Simulation summary

compound, space group, system, measured, theory, remark, result
InLa4CsTe4, R-3m, (0001) slab, -, r2SCAN+rVV10, -, E_vac − E_F 1.62 eV
HgCd3TeSe3, R3m, (10-14) surface, -, r2SCAN+rVV10, -, E_surf 0.47 J/m2
Ge2O3(TeO3), P31m, -, -, "HSE06 with spin-orbit coupling where it matters, over all directions", -, electron band mass 0.85 m₀
Na3SbO, C2/m, -, -, r2SCAN+rVV10, -, magnetic moment per atom 0.00 μ_B/atom
TiLaSbO6, P2/m, -, -, r²SCAN, -, K_0 144 GPa
Zr5KSe6, P-6m2, -, -, r²SCAN, -, mass density 6.22 g/cc; formation energy with respect to competing phases 31 meV atom⁻¹; cohesive energy of the solid 5.24 eV per atom; N(E_F) 0.34 per eV per atom
V2HgTeO8, P21/c, "(001) slab, on: cation", -, r²SCAN, -, ΔE_ads(NH3) at a metal/metalloid cation site -1.26 eV
Ni2TiMgSb2, I-42d, -, -, HSE06, -, magnetic moment per atom 0.00 μ_B/atom
Y3Tm4P3S6, P31m, -, -, r2SCAN+rVV10, -, E_form -2.20 eV per atom
Hf3ScMnN5, P3m1, neutral N vacancy, -, r²SCAN, -, total magnetic moment difference (cell with one vacancy minus perfect cell) 0.64 μB
theta-aluminum(III) oxide, -, -, volume = 9.37 Å³/atom (diffraction), HSE06, -, volume per atom 9.3 Å³/atom
RhZn2O4, Imma, -, -, r²SCAN, -, volume per atom 10.9 Å³/atom
ScZr19Sb12N3Br, P312, -, -, r²SCAN, -, E_form -1.01 eV per atom
TaRbN2, Pna21, -, -, r²SCAN, -, magnetic moment per atom 0.00 μ_B/atom
Mg2WO6, C2/c, -, -, r2SCAN+U, -, mass density 5.28 g/cc; formation energy with respect to competing phases 237 meV atom⁻¹
germanium(IV) oxide, P2/m, Ag interstitial, -, r²SCAN, may include the filling of a band, binding energy of a single interstitial Ag atom -0.24 eV
zinc nitride fluoride, I-42d, -, Zn2NF (phase not stated): band gap = 2.8 eV, r2SCAN+rVV10, -, computed E_g 1.27 eV
Th2SrBaRb4O8, C2/m, (221) slab, -, "G₀W₀@r2SCAN, with the vacuum from r2SCAN", -, G0W0 ionization potential of the most stable surface 4.65 eV; G0W0 electron affinity -0.38 eV
HgGa2Se2, R-3m, -, -, r²SCAN, -, optical dielectric constant calculated with r2SCAN 7.45
γ-platinum dibismuthide, -, (0001) slab, -, r2SCAN+D4, -, E_surf 0.33 J/m2
ZrY8N11, P4/mmm, -, -, r²SCAN, -, mass density 5.30 g/cc; cohesive energy of the solid 6.27 eV per atom; N(E_F) 0.168 per eV per atom
beryllium molybdate, P3121, -, -, r²SCAN, -, K_0 15 GPa
SnInZnCu3O6, P21, -, -, HSE06, -, computed direct gap E_g^dir 1.73 eV; computed energy gap including spin-orbit interaction 1.65 eV; mass density 5.04 g/cc; formation energy with respect to competing phases 206 meV atom⁻¹
Na16Si7O24, P1, -, -, HSE06, -, computed E_g 4.15 eV
lanthanum pentanickel, P6/mmm, (20-21) slab, -, LDA, -, E_surf 2.14 J/m2
ScRbTeSe, R3m, -, -, r2SCAN+rVV10, -, G-modulus 24 GPa; E-modulus 61 GPa
BiYS3, Pnma, -, -, r2SCAN+rVV10, -, E_form -1.44 eV per atom
Nb12Ta7N20, R-3m, -, -, r²SCAN, -, E_form -1.30 eV per atom
Zn3W3O8, P213, -, -, r²SCAN, -, G-modulus 79 GPa; E-modulus 210 GPa
H2SiCO, P-62m, -, -, "G₀W₀@r2SCAN, before the exciton", -, computed G₀W₀ quasiparticle gap (excitonic effects neglected) 7.15 eV
NaSc(CO3)2, R-3, -, -, HSE06, -, computed direct gap E_g^dir 6.27 eV
dysprosium oxysulfide, P63/mmc, -, -, DD-r2SCANH, 4f levels left out, "DD-r²SCANH direct–fundamental gap difference E_g,dir − E_g 0.14 eV"